Hf$_{3}$In$_{2}$ in R-3m, no. 166, at p = 2 GPa by r2SCAN → computed energy gap 0.00 eV
Cl$_{7}$K$_{3}$Si in P4/mbm, no. 127 by HSE06@PBE → computed energy gap 4.76 eV
O$_{7}$P$_{4}$Se in P-1, no. 2 by HSE06+D3(BJ) → computed energy gap 4.49 eV
C$_{4}$H$_{4}$TlI$_{3}$N$_{2}$ in P-1, no. 2 by HSEsol → computed energy gap 2.80 eV
MnFe3C4 in Pmm2 by HISS → computed energy gap 0.00 eV
K$_{3}$O$_{4}$Sb in P-43n, no. 218, under biaxial strain of -4.5% in the (001) plane, other dimensions fixed by TPSSh → computed energy gap 4.16 eV
Cd$_{4}$GeO$_{8}$Si in P2/m, no. 10, in the unit cell of Cd$_{4}$SnSiO$_{8}$ by HSE06@PBE → computed energy gap 1.98 eV
BaO$_{12}$Sc$_{2}$Se$_{4}$ in P-1, no. 2 by mBEEF → computed energy gap 4.68 eV
Ru6Cd5P in Immm, at 10 GPa by r2SCAN → computed energy gap 0.00 eV
C$_{34}$H$_{28}$N$_{4}$ in C2/m, no. 12, at p = 1.5 GPa by r2SCAN+D3(BJ)-ATM → computed energy gap 1.02 eV
Au2GeSe3 in Cmc21 by HSE06+D3(BJ) → computed energy gap 1.53 eV
Al$_{3}$Si$_{2}$Y$_{2}$ in C2/m, no. 12, biaxially strained by -2.4% in the (100) plane by HISS → computed energy gap 0.00 eV
Ge$_{5}$H$_{10}$N$_{2}$Te$_{2}$ in C2/c, no. 15, at p = 6 GPa by r2SCAN+rVV10 → computed energy gap 2.04 eV
Ru$_{4}$Ta$_{3}$Zn in R-3m, no. 166 by optB86b-vdW → computed energy gap 0.00 eV
orthorhombic Cu$_{3}$Ge, [100] axis strained uniaxially by -1% by optB88-vdW → computed energy gap 0.00 eV
NaCl-type BaO, strained +4.5% in shear between [001] and [110] by r2SCAN → computed energy gap 2.37 eV [expt.: unstrained BaO (NaCl structure, Fm-3m): band gap 3.98 eV (2 K, direct, at X)]
zinc-blende HgSe, strained +3% in shear between [001] and [110] by vdW-DF-cx → computed energy gap 0.00 eV [expt.: unstrained HgSe (F-43m): band gap 0.0 eV (zero-gap material)]
Al$_{5}$InP$_{6}$ in C222, no. 21 by r2SCAN+D3(BJ) → computed energy gap 1.92 eV
Mg2MoS5 in Cmcm, at 15 GPa by HSE06 → computed energy gap 0.00 eV
Br$_{6}$InPbSc in P312, no. 149 by PBEsol → computed energy gap 2.32 eV
C$_{28}$H$_{20}$N$_{2}$O$_{2}$S$_{2}$ in P2$_{1}$/c, no. 14 by optB88-vdW → computed energy gap 1.18 eV
B$_{2}$Cu$_{2}$SSe$_{3}$ in P1, no. 1 by PBEsol → computed energy gap 1.32 eV
Cl$_{4}$I$_{2}$Rb$_{2}$Te in I4/m, no. 87 by sX-LDA → computed energy gap 2.08 eV
GeSe$_{2}$ in I-42d, no. 122, under biaxial strain of +2.4% in the (001) plane, other dimensions fixed by PBEsol → computed energy gap 1.49 eV [expt.: unstrained GeSe2 (amorphous): optical gap 2.2 eV (optical absorption)]
Ti4PdCu in P4/mmm by BLYP → computed energy gap 0.00 eV
Ru$_{3}$Si$_{2}$Y in P6/mmm, no. 191, biaxially strained by -1% in the (10-10) plane by optB88-vdW → computed energy gap 0.00 eV
Cl$_{3}$GeRb in Cmcm, no. 63 by M05 → computed energy gap 4.38 eV [expt.: Cl3GeRb (P21/m): optical gap 3.9 eV (powder, UV-visible absorption edge)]
NbNi$_{2}$Si$_{2}$ in I4/mmm, no. 139 by LDA → computed energy gap 0.00 eV
HIMnO in Cmc2$_{1}$, no. 36 by GW (G0W0 from r2SCAN) → computed energy gap 2.87 eV
OsHBr2Cl4 in C2/m, -1% biaxial strain in the (100) plane by HSE06+D3 → computed energy gap 1.86 eV
AgAsSn in C2, no. 5, in the unit cell of AuSnAs by PBEsol → computed energy gap 0.00 eV
Ba2HfNbO6 in Fm-3m, +3% biaxial strain in the (111) plane, other dimensions held by r2SCAN → computed energy gap 0.00 eV